YSc3AlN5 [Cm], C_{N} center (next to 4 Sc and 2 Y), 1/15 substitution | PBEsol | calculated energy gap between occupied and unoccupied states 0.000 eV
GaAl2N3 [Cm], Si_{Ga} center (site 2 of 2), 1/6 substitution | PBE | calculated largest gap near E_F 3.158 eV | calculated energy gap between occupied and unoccupied states 0.000 eV [experiment: GaAl2N3 (alloy, P63mc): band gap = 4.87 eV (film, optical transmittance and reflectance)]
zinc-blende SnC [F-43m], (110) surface, 5.3 Å film, hydrogen-capped | WC (remark: doubtful: it includes the strain energy of another functional's geometry) | surface energy γ relative to the bulk crystal and gas-phase H2 -0.304 J/m^2
Zr3RhCu2 [Cmmm] | PBE | average DOS within approximately ±0.2 eV of the Fermi level 0.878 states/eV per atom
skutterudite NiSb3, Fe_{Ni} center, Fe doping level: 12.5% | WC (remark: doubtful) | average DOS within approximately ±0.4 eV of the Fermi level 0.442 states/eV per atom
TaSi4C5 [R3m], B_{C} center (site 5 of 5), B doping level: 20% | r2SCAN | average DOS within approximately ±0.4 eV of the Fermi level 0.253 states/eV per atom
NaGdSSe [R3m], (11-20) surface, 6.1 Å thick layer | PBEsol | mean nearest-neighbour (NN) spacing 2.725 Å | slab thickness d between the centres of the outermost atoms 4.291 Å | closest atom–atom distance 2.598 Å
trigonal Te [P3121], (10-11) surface, 9.6 Å film | PBEsol | mean nearest-neighbour (NN) spacing 2.888 Å | slab thickness d between the centres of the outermost atoms 6.059 Å | closest atom–atom distance 2.861 Å
ordered Hf0.5Ti0.5Ge [Amm2], (010) surface, 7.6 Å thick layer | PBEsol | mean nearest-neighbour (NN) spacing 2.669 Å | slab thickness d between the centres of the outermost atoms 5.983 Å | closest atom–atom distance 2.608 Å
ordered Ge0.5Si2.5N4 [I-4], neutral V_{Si} center (site 1 of 2), supercell of 28 atoms | PBE (remark: doubtful) | maximum atom-resolved spin moment 0.256 μ_B
rock-salt GdN, (001) surface, 14.8 Å thick layer | PBEsol | calculated bandgap energy 0.00 eV [experiment: GdN (Fm-3m): band gap = 0.95 eV (film, 95 nm, optical absorption)]
CoAuPb4 [I422], (100) surface, 10.3 Å thick layer | PBEsol | calculated bandgap energy 0.00 eV
AuInTe2 [R3m], (11-20) surface, 9.1 Å film | PBEsol | calculated direct band gap 0.771 eV
MnIrBr6 [C2/c] | LDA (remark: doubtful: it includes the strain energy of another functional's geometry) | formation energy -0.72 eV atom⁻¹
TaAsO5 [P4/nmm], neutral Ta vacancy, 28-atom cell | PBE | calculated largest gap near E_F 3.011 eV | calculated energy gap between occupied and unoccupied states 0.000 eV
Y3InN4 [Pm-3m] | rev-vdW-DF2 | mean atomic volume 14.4 Å^3/atom
FeCoNi [I4mm], neutral Co-on-Fe antisite, 27-atom cell | PBEsol | average DOS within approximately ±0.4 eV of the Fermi level 1.109 states/eV per atom | DOS spin polarization near E_F -52.91 % | total magnetic moment per cell 42.23 μ_B | maximum atom-resolved spin moment 2.545 μ_B
ThTi2O6 [C2/c], In_{Ti} center, In doping level: 25% | HSE06 | calculated largest gap near E_F 2.932 eV | calculated energy gap between occupied and unoccupied states 1.588 eV | total magnetic moment per cell 1 μ_B | maximum atom-resolved spin moment 0.454 μ_B
MnVN2 [R-3m], (11-20) surface, 5.8 Å thick layer | PBE | specific surface energy 1.33 J/m^2
alpha-TiCl3 [R-3], two-dimensional (2D) nanosheet, 1L nanosheet | r2SCAN | maximum atom-resolved spin moment 0.880 μ_B
alpha-Si3N4 [P31c], neutral Si_{i} center, supercell size: 28 atoms, chemical potential limit: N-rich | PBEsol (remark: doubtful: it includes the strain energy of another functional's geometry) | formation enthalpy 8.09 eV
rock-salt TaC [Fm-3m], (110) surface, 6.3 Å film | vdW-DF-C09 | average DOS within approximately ±0.2 eV of the Fermi level 0.349 states/eV per atom
SnMoS4 [Cm], two-dimensional (2D) nanosheet, 2 monolayers | PBE+D3(BJ) | average DOS within approximately ±0.2 eV of the Fermi level 0.339 states/eV per atom
Cu3PTe4 [I-42m], Hg_{Cu} center (site 1 of 2), 1/12 substitution | r2SCAN | unit cell dimension a 6.000 Å | lattice parameter c 11.68 Å | average nearest-neighbor distance at the 4-coordinate dopant site 2.832 Å | per-atom volume change ΔV/V_0 2.704 %